Calculated properties

[DFT (PBEsol)] AcSi₂ (10-11) surface in P6/mmm: electron work function = 3.68 eV
[r2SCAN meta-GGA] Co₂IrPd₇ in P4/mmm: calculated density = 12.33 g/cc, E_coh = 4.52 eV atom⁻¹, DOS at the Fermi level = 1.089 per eV per atom
[r2SCAN+rVV10] epsilon-cobalt monosilicide: ΔE_f = -0.50 eV atom⁻¹ [lab value: formation enthalpy = -95.9 kJ/mol (298 K)]
[r2SCAN meta-GGA] Li₄BaAl₆O₁₂ in I-43m: magnetic moment per atom = 0.00 μB per atom
[r2SCAN meta-GGA] Ta₅Cr₂C₅ (110) surface in I4/mmm: surface energy per unit area = 1.78 J m⁻²
[DFT (PBEsol)] trichromium silicide in Pm-3n: magnetic moment per atom = 0.00 μB per atom
[r2SCAN meta-GGA] CoNi in Pmma, dilute Cu solute: dissolution energy of copper = 0.48 eV, solution energy of Cu referenced to its chemical potential at saturation = 0.48 eV, Cu impurity relaxation volume Ω_rel = 1.1 Å³, excess of the dissolution enthalpy at saturation over its element-referenced value = 0.00 eV
[r2SCAN+rVV10] beta-In2Se3 in R-3m: magnetic moment per atom = 0.00 μB per atom
[r2SCAN meta-GGA] YZrCN in P4/mmm: magnetic moment per atom = 0.00 μB per atom
[r2SCAN+rVV10] NbS₂Cl₂ (001) surface in C2/m: semilocal EA = 4.13 eV, ionisation potential from a semi-local functional = 5.69 eV
[r2SCAN+rVV10] lithium indium selenide (110) surface in Pna2₁: surface energy per unit area = 0.55 J m⁻²
[r2SCAN meta-GGA] TaNi₁₃Pd₂Al₄ in C2/m: K_0 = 206 GPa
[r2SCAN meta-GGA] YSc₇V₇O₂₈(NO₄) in Fmm2, (010)-oriented surface: surface energy per unit area = 0.54 J m⁻²
[r2SCAN+U] CuMnTiO₄ in Imma: calculated VBM–CBM gap = 0.17 eV
[r2SCAN+rVV10] Ca₂MgCrN₄ in I-4: calculated VBM–CBM gap = 1.58 eV
[HSE06 hybrid DFT] K₂BeSiS₄ in C2/c: calculated minimum direct band gap = 3.73 eV
[DFT (PBEsol)] HfGe₄O₁₀ in C2/m: E_b (hydrogenic donor) = 28.8 meV, effective Bohr radius of a hydrogenic donor = 16.4 angstrom, static dielectric constant for point-charge screening = 15.1
[r2SCAN+rVV10] CdZnTe2 in R3m: shear modulus G = 18 GPa, Young's modulus = 48 GPa
[r2SCAN+rVV10] Sb2Te3 in Pmma: shear modulus G = 18 GPa, Young's modulus = 44 GPa [lab value: Sb2Te3 (R-3m): shear modulus = 18 GPa (polycrystal, 300 K, resonant ultrasound), Young's modulus = 45 GPa (polycrystal, 300 K, resonant ultrasound)]
[HSE06 hybrid DFT] MoTe2O7 in P-1: calculated minimum direct band gap = 4.13 eV, calculated energy gap including spin-orbit interaction = 3.96 eV
[r2SCAN meta-GGA] TiTa₂C₃ in I4/mmm: cell volume per atom = 10.8 Å³/atom
[r2SCAN+rVV10] LaSi2 in P6/mmm: K_0 = 85 GPa
[r2SCAN meta-GGA] Mn₂Co₈Ru₁₀B in R-3m: ΔE_f = 0.15 eV atom⁻¹
[r2SCAN meta-GGA] CoNiPt₂ (102) surface in P4/mmm (remark: on (102), O next to Ni, H to Co and Pt): r2SCAN dissociative adsorption energy of H₂O (adjacent fragments) = -0.59 eV
[HSE06 hybrid DFT] Si₄P₂S₅ in P4₂/mcm, carriers: electrons: minimum vertical separation between the two lowest conduction bands near the CBM (HSE06, up to 5 eV) = 0.00 eV
[r2SCAN meta-GGA] Sc₃MgCu₈ (10-13) surface in P3m1: surface energy per unit area = 1.56 J m⁻²
[r2SCAN meta-GGA] Ba₂Bi₂O₅ in Pbam: ΔE_f = -2.07 eV atom⁻¹
[r2SCAN meta-GGA] CuSc₇Zr₈N₁₆ in Cm: ΔE_f = -1.95 eV atom⁻¹
[r2SCAN, without spin-orbit coupling, averaged at 300 K, over all directions] ZnBeS₂ in Pmn2₁: mean hole effective mass m_h* = 0.70 mₑ
[r2SCAN meta-GGA] Hf₃BOTe in Pmma: cell volume per atom = 16.0 Å³/atom
[r2SCAN+rVV10] CsGaSb₄Si₂Se₁₂ in Cc: cell volume per atom = 29.4 Å³/atom
[r2SCAN+rVV10] MoTe6O6F30 in P-1: cell volume per atom = 13.3 Å³/atom